We ran r²SCAN on CoNiGe2Si2 (space group R3m) (+3% biaxial strain in the (0001) plane, other dimensions held) and found that its ⟨dNN⟩ is 2.345 Å, its shortest Si–neighbor distance in the first coordination shell is 2.266 Å and its longest Si bond length in the first coordination shell is 2.431 Å.
We ran HSE06 on CsNa₂TaTeSe₃ (space group #8) and found that its calculated min. direct gap is 2.541 eV.
We ran r²SCAN on CoPtNi3Al5 (space group I4mm) and found that its electronic DOS in a window of about ±0.4 eV centered on the Fermi energy is 0.483 states/eV per atom.
We ran HSE06 on wurtzite BeO and found that its calculated band gap Eg is 9.62 eV. In experiments on it, the band gap is 10.6 eV (wurtzite).
When HfTa₂W₈ (space group #12) is calculated with LDA, the electronic DOS in a window of about ±0.4 eV centered on the Fermi energy is 0.519 states/eV per atom.
When Na₂LiFeH₆ (space group #164) (spins up-up-down) is calculated with PBEsol, the magnetization M is 0.03 Bohr magnetons per atom.
When C₂₂H₁₉NOSe (space group #1) (at 3 GPa) is calculated with r²SCAN+D3(BJ), the average volume per atom is 8.6 Å^3/atom. In the lab, C22H19NOSe (P1) at ambient pressure shows a volume of 10.32 Å³/atom (100 K, diffraction).
When NpAl₃ (space group #221) (+3% uniaxial strain along [110]) is calculated with HSE06 (remark: not the ground state), the calculated band gap Eg is 0.00 eV.
When C4F6 (space group R-3m) (+2% biaxial strain in the (0001) plane) is calculated with PBEsol+D3(BJ), the softest optical mode frequency at q = 0 (negative if unstable) is 36.52 cm⁻¹.
We ran HSE06 on TaNb₂MoW₁₂ (space group #69) (at 4 GPa) and found that its electronic DOS in a window of about ±0.4 eV centered on the Fermi energy is 0.328 states/eV per atom.
We ran PBEsol on Ba2AuNiSb2 (space group P-6m2) and found that its ΔEf is -0.75 eV per atom.
We ran SevenNet-l3i5 (machine-learned potential) on ordered W₀.₆Mo₀.₄ (space group #69) (-0.75% uniaxial strain along [001]) and found that its average volume per atom is 16.1 Å^3/atom.
We ran HSE06 on Ti8MgPdZn2 (space group I4/mmm) and found that its calculated band gap Eg is 0.00 eV.
We ran r²SCAN on AgCu₂GaTe₄ (space group #121) and found that its electronic DOS in a window of about ±0.2 eV centered on the Fermi energy is 0.606 states/eV per atom.
We ran MACE-MPA-0 (machine-learned potential) on ScRuZn5 (space group P4/mmm) (-2.4% biaxial strain in the (001) plane) (remark: doubtful: it relaxed to a cell whose proportions differ from the given one's by over 8%) and found that its strain energy per atom is 2.745 meV per atom and its average in-plane stress (σxx + σyy)/2 (tensile > 0) is -0.881 GPa.
We ran HSE06 on CdTe (space group #136) (+3.38% shear strain between [001] and [110]) and found that its conduction-band effective mass is 0.11 mₑ. Experiment gives unstrained CdTe (F-43m) an electron mass of 0.11 m_e (298 K).